1. hcp ruthenium metal(0001) surface (P6$_3$/mmc), 4.2 Å film: AM05 DOS near E$_F$ (about ±0.2 eV) 1.273 states/eV per atom
2. GeSnSSe (R3m), (11-20) surface, 6.0 Å film: r²SCAN surface energy per unit area 0.32 J m-2
3. Pt$_2$Al$_3$ (P$\bar{3}$m1): r2SCAN+D3(BJ)-ATM cell volume per atom 15.8 Å3/atom
4. nickel orthotellurate (R3), gallium substituting for nickel (site 3 of 3), 1 in 12: GGA-PBEsol substitutional energy -1.81 eV
5. 4H-elemental silver: SCC-DFTB (tight binding) cell volume per atom 19.3 Å3/atom; vs measured: volume 18.04 Å³/atom (diffraction)
6. BeZn$_2$S$_2$Te (Imm2), neutral tellurium-on-sulfur antisite (next to 4 Zn), 30-atom cell, from the pure elements: r²SCAN (remark: doubtful: it includes the strain energy of another functional's geometry) defect formation energy 1.01 eV
7. Ti$_2$CoAuGe$_2$ (Pmn2$_1$): MACE-MPA-0 (machine-learned potential) E$_{form}$ -0.47 eV atom⁻¹
8. InAl$_2$GaO$_6$ (R3): LDA enthalpy of mixing ΔH$_{mix}$ from the R3 end members InGa$_3$O$_6$ and InAl$_3$O$_6$ -1.811 meV/atom
9. Na$_2$TaNbO$_6$ (P4/m): LDA electron effective mass 0.40 mₑ
10. NbVCO (R3m): GGA-PBEsol theoretical band-gap energy 0.00 eV
11. HfTiC$_2$ (R$\bar{3}$m), neutral hydrogen at an interstitial site, 28-atom cell, from the pure elements: GGA-PBE defect formation energy 0.64 eV
12. InGaS3 (R3c): GGA-PBE frequency of the lowest Γ-point optical mode (negative values denote imaginary frequencies) 61.71 cm⁻¹
13. Hf$_2$TaNbV$_8$ (R3m): r²SCAN (remark: doubtful) DOS near E$_F$ (about ±0.4 eV) 1.450 states/eV per atom
14. LaSc$_7$ (P$\bar{6}$m2): GGA-PBEsol E$_{form}$ 0.04 eV atom⁻¹
15. rhombohedral Al4C3 (R-3m): GGA-PBE unit-cell edge length a 3.354 Å, c-axis lattice parameter 25.13 Å, D$_{calc}$ 2.928 g/cm³, average distance from each atom to its closest neighbor 1.975 Å, minimum interatomic distance 1.928 Å; vs measured: a = 3.33, c = 24.89 Å (X-ray diffraction), density 2.99 g/cm³ (specific gravity)
16. SbInSeTe$_2$ (R3m), isolated sheet, 2 layers: PBE+D3(BJ) (remark: doubtful: the gap is so narrow that the bands may be crossed or inverted) theoretical minimum direct band gap 0.287 eV
17. Ga2AlN3 (Imm2): MACE-MPA-0 (machine-learned potential) cell volume per atom 11.3 Å3/atom
18. AuCrS2 (R-3m), (11-20) surface, 7.1 Å film: r²SCAN E$_{vac}$ − E$_{CBM}$ 4.98 eV
19. SnGe10Si (Pm): GFN1-xTB (tight binding) DOS near E$_F$ (about ±0.4 eV) 0.078 states/eV per atom
20. InGaPSb (P3m1): GGA-PBE cell volume per atom 28.3 Å3/atom
21. L10 MgIn(110) surface, 9.3 Å film: LDA workfunction 4.16 eV
22. tungsten trisulphide (Imma): GGA-PBEsol unit-cell edge length a 6.711 Å, unit-cell parameter b 8.151 Å, c-axis lattice parameter 5.501 Å
23. SnSeTe, isolated sheet: GGA-PBE DOS near E$_F$ (about ±0.4 eV) 0.360 states/eV per atom
24. Zr3TiPd4Sn4 (P-43m): r²SCAN theoretical band-gap energy 0.57 eV